Calculated properties

Al2TiO5 (Pnma), temperature: 300 by Boltzmann equation in the hybrid HSE06 -> HSE06-BTE ⟨κl⟩ at 300 K 12.12 W/(m K), phonon thermal conductivity κph in the direction where it is lowest, from the Boltzmann equation with HSE06 at 300 K 7.56 W/(m K), κL,max/κL,min at 300 K (HSE06, BTE) 2.55, average fractional linewidth Γ/ω at T = 300 K from the HSE06 phonon BTE 2.20 %, off-diagonal fraction κOD/κL at 300 K from phonon Boltzmann transport at the HSE06 level 6.00 %; vs experiment: Al2TiO5 (Cmcm): thermal conductivity 2 W/(m K)
Hg8 S1 (P6̄2m) by r²SCAN+rVV10 -> volume 24.4 Å³ per atom
O2 Ru1 (Pbcn) by r²SCAN+rVV10 -> volume 10.3 Å³ per atom; vs experiment: O2 Ru1 (P42/mnm): volume 10.46 Å³/atom (diffraction)
Al2 Ba3 Bi4 (C2/c), temperature: 900, bands: hse06, carriers: holes, doping: 19 by AMSET without the carriers' screening of phonons (r²SCAN's bands fitted to HSE06's, with spin-orbit coupling) -> thermoelectric power from AMSET for 10¹⁹ holes/cm³ at 900 K 236 uV/K, AMSET power factor S²σ at optimal hole doping at 900 K 5.6 μW/(cm K²), peak thermoelectric power factor (PF) for holes along the most favorable axis calculated with AMSET at 900 K 6.8 μW/(cm K²), thermoelectric power factor (PF) anisotropy ratio, best/worst axis, with hole doping optimized for the best axis (AMSET, T = 900 K) 1.3, p-type zT_max at 900 K for an assumed κ_lat 0.33
F1 Na4 (R3̄m), spin-orbit: if heavy by DFT-r2SCAN -> phonon-limited electrical resistivity at 300 K in the lowest-resistivity direction 3.16 micro-ohm cm, electrical resistivity anisotropy ratio (max/min) 41.20, phonon-limited resistivity at 77 K from the Ziman formula (r2SCAN, including any spin-orbit correction) 0.79 micro-ohm cm, r2SCAN phonon-limited temperature coefficient of resistivity α at 300 K with any correction for spin-orbit coupling 0.357 % per K, electron transport relaxation time τtr at 300 K (Drude model, r2SCAN, incl. any SOC correction) 47.3 fs, plasma frequency ωp (r²SCAN, with any spin-orbit correction) 4.70 eV
Ag3 Ga1 In8 (P422) by r²SCAN, from the Fermi surface -> mean plasma frequency 6.78 eV
La2O3 (P-3m1), temperature: 300 by Boltzmann equation in PET-MAD, on a structure that the potential relaxed and DFT didn't -> coherence (tunnelling) conductivity normalised to total κL at 300 K (BTE, MLIP force constants) 10.19 %, fractional four-phonon scattering rate Γ4/Γ_tot of heat-carrying phonons at 300 K from the Boltzmann transport equation (BTE) using an ML interatomic potential 17.9 %, mean free path above which phonons carry half of the heat at 300 K (Boltzmann transport, machine-learned potential) 4.8 nm, a-axis lattice thermal conductivity at 300 K (BTE, machine-learned potential) 3.23 W/(m K), lattice thermal conductivity along the b axis at 300 K from the Boltzmann transport equation with a machine-learning potential 3.23 W/(m K), lattice thermal conductivity along the c axis at 300 K (BTE, MLIP) 2.61 W/(m K)
Mo1 Na1 O6 Ta1 (P1) by r²SCAN+U -> volume 12.7 Å³ per atom
Al1 B4 Mg2 O1 (R3̄m), spin-orbit: if heavy by DFT-r2SCAN -> line resistivity at 8 nm linewidth and 300 K (square cross-section, r2SCAN with any spin-orbit coupling correction) 9.9 micro-ohm cm
Bi1 Cs3 Se3 (P2₁3) by r²SCAN+rVV10 -> shear modulus 6 GPa, modulus of elasticity 15 GPa
Sc1 Te6 Y1 (Pmmn) by r²SCAN+rVV10 -> net magnetization 0.00 Bohr magnetons per atom
Ba1 P2 Th1 (R3̄m) by DFT-r2SCAN -> mass density 5.96 g/cm^3, energy above the lowest-energy combination of other phases -55 meV/atom, energy of cohesion 5.28 eV per atom
Ag1 Al2 Ga1 (R3̄m) by r²SCAN+rVV10 -> current spin polarisation (positive for majority spin) 0.00 %, √⟨v_F²⟩ 13.29 10⁵ m/s, smallest principal plasma frequency 7.65 eV, ρλ 8.2 10⁻¹⁶ Ω m², ρλ along the best axis 7.3 10⁻¹⁶ Ω m², highest ρλ among the transport axes 10.9 10⁻¹⁶ Ω m²
Cd3 Na1 Pt2 (P6/mmm) by DFT-r2SCAN -> volume 21.5 Å³ per atom
Au1 K1 S1 (Pnma) by DFT-HSE06 -> calculated direct gap Eg^dir 3.04 eV, bandgap calculated with spin–orbit coupling (SOC) 2.75 eV
Na1 O6 Rh1 Sm1 Ta1 (P2₁/m) by DFT-r2SCAN -> high-frequency relative permittivity 6.41, wavenumber of the softest optical phonon 46 1/cm, highest zone-centre phonon wavenumber with the longitudinal-optical (LO) correction 924 1/cm, largest principal component of the Born dynamical charge on tantalum 10.43 e, refractive index for light polarised along the slowest principal axis 2.57